Computed values

PBEsol run on ordered Hf0.5Zr0.5O2 (P2_1, monoclinic), +3% biaxial strain in the (010) plane finished: maximum distance from Zr to its first-shell neighbors = 2.353 Å, strain perpendicular to the (010) plane = -1.688 %
PBE run on GeSi5 (P3m1, trigonal) finished: bulk modulus B_0 = 84 GPa
PBEsol run on ordered PdTe0.5Se1.5 (P2_1, monoclinic), -2.25% biaxial strain in the (010) plane, other dimensions held finished: mean distance to the closest neighbouring atom = 2.528 Å, distance from palladium to the closest atom in its first coordination shell = 2.483 Å, maximum distance from Pd to its first-shell neighbors = 2.646 Å
PBE+D3 run on trigonal tellurium (P3_121, trigonal) (remark: without LO-TO splitting) finished: highest Γ-point phonon frequency = 130 cm-1 [measured: highest zone-centre phonon = 142 cm⁻¹ (Raman)]